{"formula": "FrYbMnSe3", "sg": "Cmcm", "xc": "r²SCAN+rVV10", "site-resolved magnetic moment (Yb) [Bohr magnetons]": -0.56, "site-resolved magnetic moment (Mn) [Bohr magnetons]": 4.08}
{"formula": "Fe4Pd3Pt", "sg": "Pmma", "xc": "DFT (r2SCAN)", "site-resolved magnetic moment (Pt) [Bohr magnetons]": 0.41}
{"formula": "trigonal RbBaCrCl6", "sg": "P-31c", "xc": "r²SCAN+U+rVV10", "site-resolved magnetic moment (Cr) [Bohr magnetons]": 2.75}
{"formula": "Rb2CoFeSe4", "sg": "Fddd", "xc": "r²SCAN+rVV10", "site-resolved magnetic moment (Co) [Bohr magnetons]": -2.16, "site-resolved magnetic moment (Fe) [Bohr magnetons]": 3.25}
{"formula": "Ti6NbIn3", "sg": "P21/m", "xc": "DFT (r2SCAN)", "site-resolved magnetic moment (Nb) [Bohr magnetons]": -0.10}
{"formula": "monoclinic Co3Rh2Ir4", "sg": "C2/m", "xc": "DFT (r2SCAN)", "site-resolved magnetic moment (Rh) [Bohr magnetons]": 0.20}
{"formula": "C10H16N6NiO6", "sg": "P21/c", "xc": "r²SCAN+rVV10", "site-resolved magnetic moment (Ni) [Bohr magnetons]": 1.60}
{"formula": "CaCu5-type GdCu5", "xc": "DFT (r2SCAN)", "site-resolved magnetic moment (Gd) [Bohr magnetons]": 7.09}
{"formula": "monoclinic MnAsSe4", "sg": "C2/m", "xc": "r²SCAN+rVV10", "site-resolved magnetic moment (Mn) [Bohr magnetons]": 3.05}
{"formula": "CsCdNpSe3", "sg": "Cmcm", "xc": "r²SCAN+rVV10", "site-resolved magnetic moment (Np) [Bohr magnetons]": 3.77}
{"formula": "tetragonal Sr2ZnPtO6", "sg": "I4/m", "xc": "DFT (r2SCAN)", "site-resolved magnetic moment (Pt) [Bohr magnetons]": 0.59}
{"formula": "tetragonal Cs2CuF6", "sg": "I4/mmm", "xc": "DFT (r2SCAN)", "site-resolved magnetic moment (Cu) [Bohr magnetons]": 0.52}
{"formula": "C22H30N12NiO8", "sg": "P-1", "xc": "r²SCAN+rVV10", "site-resolved magnetic moment (Ni) [Bohr magnetons]": 1.64}
{"formula": "rhombohedral Zr3FeCo8", "sg": "R3m", "xc": "DFT (r2SCAN)", "site-resolved magnetic moment (Fe) [Bohr magnetons]": 3.15}
{"formula": "tetragonal GdCo2B2", "sg": "I4/mmm", "xc": "DFT (r2SCAN)", "site-resolved magnetic moment (Gd) [Bohr magnetons]": 7.06, "site-resolved magnetic moment (Co) [Bohr magnetons]": -0.07, "experiment": "ordered moment 6.8 μB (for Gd, 6 K, neutron powder diffraction)"}
{"formula": "Tl2MnCr2Te6", "sg": "C2/m", "xc": "r²SCAN+rVV10", "site-resolved magnetic moment (Mn) [Bohr magnetons]": 3.90, "site-resolved magnetic moment (Cr) [Bohr magnetons]": 3.17}
{"formula": "cubic Ba3Ag4Al4", "sg": "I-43m", "xc": "DFT (r2SCAN)", "site-resolved magnetic moment (Ba) [Bohr magnetons]": 0.04}
{"formula": "tetragonal Mn2Ga5", "sg": "P4/mbm", "xc": "DFT (r2SCAN)", "site-resolved magnetic moment (Mn) [Bohr magnetons]": 2.87, "experiment": "ordered moment 1.777 μB (for Mn, neutron diffraction)"}
{"formula": "orthorhombic ScMgCo", "sg": "Cmcm", "xc": "DFT (r2SCAN)", "site-resolved magnetic moment (Sc) [Bohr magnetons]": -0.22, "site-resolved magnetic moment (Co) [Bohr magnetons]": 1.31}
{"formula": "tetragonal ZrMnAu4", "sg": "P4/mmm", "xc": "DFT (r2SCAN)", "site-resolved magnetic moment (Zr) [Bohr magnetons]": -0.24, "site-resolved magnetic moment (Mn) [Bohr magnetons]": 4.24}
{"formula": "rhombohedral Na3Pu3TaS8", "sg": "R-3m", "xc": "DFT (r2SCAN)", "site-resolved magnetic moment (Pu) [Bohr magnetons]": 4.79, "site-resolved magnetic moment (Ta) [Bohr magnetons]": 0.40}
{"formula": "orthorhombic TaFeNiRh", "sg": "Pmmm", "xc": "DFT (r2SCAN)", "site-resolved magnetic moment (Ta) [Bohr magnetons]": -0.39, "site-resolved magnetic moment (Fe) [Bohr magnetons]": 2.39, "site-resolved magnetic moment (Ni) [Bohr magnetons]": 0.11, "site-resolved magnetic moment (Rh) [Bohr magnetons]": 0.14}
{"formula": "rhombohedral Sr2CaPd7Pt2", "sg": "R-3m", "xc": "DFT (r2SCAN)", "site-resolved magnetic moment (Pt) [Bohr magnetons]": 0.16}
{"formula": "tetragonal CeGdO2Br2", "sg": "P4mm", "xc": "r²SCAN+rVV10", "site-resolved magnetic moment (Ce) [Bohr magnetons]": -0.93, "site-resolved magnetic moment (Gd) [Bohr magnetons]": 6.85}